Calculations on the (111) surface of Mg3Lu (Pm-3m) (t_film = 7.8 Å) with LDA yield a ⟨d_NN⟩ of 3.155 Å, a slab thickness between the outermost nuclei of 5.263 Å and a minimum nearest-neighbour distance of 3.138 Å. Calculations on a substitutional S impurity at the C site in Mo3CP2 (R32) (on 1 of 4 sublattice sites) with PBEsol yield a substitutional energy of -1.6 eV. Calculations on YScInN3 (Imm2) with SevenNet-l3i5 (machine-learned potential) yield a mean atomic volume of 13 A^3/atom. With PBE, we obtain for MoGeSi (I4mm) a density of states within about 0.2 eV of the Fermi energy of 0.138 states/eV per atom. With HSE06@PBE, we obtain for a free-standing 2D crystal of alpha-tin selenide (1-layer) an ionization energy of 4.6 eV. As measured, SnSe (orthorhombic (GeS-type, Pnma)) has an ionisation energy of 4.92 eV ((100) face, XPS secondary cut-off). With r2SCAN, we obtain for the (110) surface of CsCl-type cobalt aluminide (t_film = 5.9 Å) a work function of 4.9 eV. Calculations on a substitutional S impurity at the Br site (2-fold site) in Cd2YBiO4Br2 (Pm) (S doping level: 25%) with PBE yield a net spin magnetization integrated over the cell of 1 μB and a maximum local spin moment of 0.292 μB. Calculations on S substituting for N (site 2 of 2) in BN (P-6m2) (1 in 18) with r2SCAN+rVV10 yield a substitutional energy of 5.6 eV. Calculations on ZrSiC2 (P3m1) with PBE yield a cell length a of 3.324 Å and a c-axis length of 16.86 Å. With PBE, we obtain for a neutral Si-on-Ge antisite defect in Si2CGe (R3m) (supercell of 28 atoms) an average nearest-neighbor outward relaxation at the defect site of -0.038 Å and a maximum host-atom displacement of 0.040 Å. Calculations on the (100) surface of GeSiO4 (P-42_1m) (t_film = 8.7 Å) with r2SCAN yield an ionization energy of 8.9 eV. With PBEsol, we obtain for the (11-20) surface of MgCdSe2 (R-3m) (3.9 Å film) a theoretical smallest direct gap of 1.237 eV. With HSE06@PBE, we obtain for the (11-20) surface of BaNa2S2 (P-3m1) (t_film = 13.6 Å) an ionization energy of 5.1 eV. With r2SCAN+D3(BJ)-ATM, we obtain for Mg3ZnSn2O8 (R-3m) a Voigt–Reuss–Hill shear modulus of 67.58 GPa, a polycrystalline Young's modulus (Hill) of 178.4 GPa, a max. Γ phonon freq. (computed cell) of 726.2 1/cm, a formation energy referenced to the Fd-3m phases of Zn2SnO4 and Mg2SnO4 of -0.743 meV per atom, a ν (Hill average) of 0.320 and an aggregate compressional wave velocity V_P of 6.928 km/s. Calculations on the (11-20) surface of Ca2NI (R-3m) (t_film = 5.6 Å) with LDA yield an electron affinity χ of 2.8 eV. With PET-OMat-S (machine-learned potential), we obtain for NbC (Immm) a mean atomic volume of 11 A^3/atom. Experimentally, NbC (Fm-3m) has a volume of 11.16 Å³/atom (diffraction). Calculations on the (100) surface of Li2ScInO4 (I-4m2) (t_film = 6.4 Å) with r2SCAN yield an ionization energy of 5.4 eV. With PET-OMat-S (machine-learned potential), we obtain for a neutral vacancy on the Sb sublattice (site 4 of 5) in BiSb5S4Te5 (P1) (relative to the pure elements, supercell of 30 atoms) (remark: doubtful: it includes the strain energy of another functional's geometry) an energy of formation of 1.4 eV. Calculations on a (001)-cut slab of Pt2GeSi (~11 Å thick, indexed on the ordered crystal's axes, outermost Si replaced by Pb) with PBEsol yield a ⟨d_NN⟩ of 2.469 Å, a vertical distance between the top and bottom atoms of 10.47 Å and a substituent–host NN distance in the slab of 2.831 Å. With HSE06, we obtain for scandium aluminate (ScAlO3) (C2/m) a theoretical smallest direct gap of 6.322 eV. Calculations on ZrTaC2 (P4/mmm) with PBEsol yield a mean atomic volume of 12 A^3/atom. Calculations on a neutral vacancy on the Cs sublattice in vacancy-ordered double perovskite cesium tin(IV) iodide (supercell of 36 atoms) with r2SCAN+D3(BJ) (remark: doubtful) yield a net spin magnetization integrated over the cell of 0.993 μB. With PBE+D3(BJ), we obtain for Ga2SeS (R3m) a theoretical width of the largest electronic gap close to E_F of 1.136 eV and a theoretical energy of the lowest unoccupied state relative to the highest occupied state of 1.136 eV. Calculations on theta-Al2Cu (I4/mcm) with LDA yield a mean atomic volume of 14 A^3/atom. When Al2Cu (I4/mcm) is measured, the volume is 14.96 Å³/atom (diffraction).